compound  symmetry  system  lab value  method  remark  result
ordered GaTe₀.₂₅Se₀.₇₅  P3̄m1, trigonal  P3̄m1-type order, 0% pairs of dissimilar atoms  -  r2SCAN+D3(BJ)  -  energy relative to the P-3m1 order with 17% unlike pairs -0.195 meV/atom
VHfTaC₃  P3̄m1, trigonal  uniaxially strained by +0.8% along [0001]  -  DFT-PBE  -  lattice constant a 3.149 Å; lattice constant c 15.37 Å; density 11.23 g/cm³; mean distance to the nearest neighbour 2.200 Å; shortest distance from Hf to its first shell of neighbours 2.265 Å; longest distance from Hf to its first shell of neighbours 2.315 Å
IrNiCu₂  Cm, monoclinic  -  -  DFT-PBE  -  volume 13 Å³/atom
ordered Ga₀.₅Al₀.₅Te  -  2D sheet, both in-plane lattice constants changed by -1.6%  -  PBE+D3(BJ)  doubtful  ionization energy 5.2 eV
IrSi (iridium monosilicide)  P2₁3, cubic  -  -  PET-MAD-S 1.6 (machine-learned potential)  -  shear modulus (Hill average) 78.37 GPa; Young's modulus (Hill average) 209.4 GPa; elastic constant C11 298.6 GPa; elastic constant C12 170.6 GPa; elastic constant C44 89.75 GPa; Poisson's ratio (Hill average) 0.336
ordered Zr₀.₂₅Ti₀.₇₅O₂  C222, orthorhombic  -  -  DFT-PBE  -  longest distance from O to its first shell of neighbours 2.128 Å
Pb₃SnTi₂O₉  P4/mmm, tetragonal  -  -  DFT-PBE  -  energy of formation -2.0 eV/atom
ZrVSe₄  Pc, monoclinic  +0.8% (001) biaxial strain  -  SevenNet-l3i5 (machine-learned potential)  doubtful: it relaxed to a cell whose proportions differ from the given one's by over 8%  energy relative to the unstrained cell 0.742 meV/atom; mean in-plane stress, positive in tension 0.686 GPa
antifluorite magnesium germanide  Fm3̄m, cubic  -  shear modulus 46.9 GPa (single crystal, isotropic average of measured single-crystal elastic constants), C11 118 GPa (single crystal, 298 K, adiabatic), C12 23 GPa (sound velocities), C44 47 GPa (single crystal, 298 K, adiabatic)  PET-OMAD-S (machine-learned potential)  -  shear modulus (Hill average) 35.30 GPa; Young's modulus (Hill average) 85.24 GPa; elastic constant C11 95.55 GPa; elastic constant C12 25.04 GPa; elastic constant C44 35.34 GPa; Poisson's ratio (Hill average) 0.207
NaCuCl₂  R3̄m, rhombohedral  lattice fixed to that of NaCuBr₂  -  r2SCAN+rVV10  -  mean electron mass 0.36 m_e
FeAsS (iron sulfarsenide)  P2₁/c, monoclinic  shear strain of +2.25% between the [100] and [010] directions  -  DFT-PBE  doubtful  hole mass (harmonic mean over directions) 1.770 m_e
GeSi₅C₆  P31m, trigonal  +1% (101̄0) biaxial strain  -  GW (G0W0@PBE)  -  theoretical band gap 3.1 eV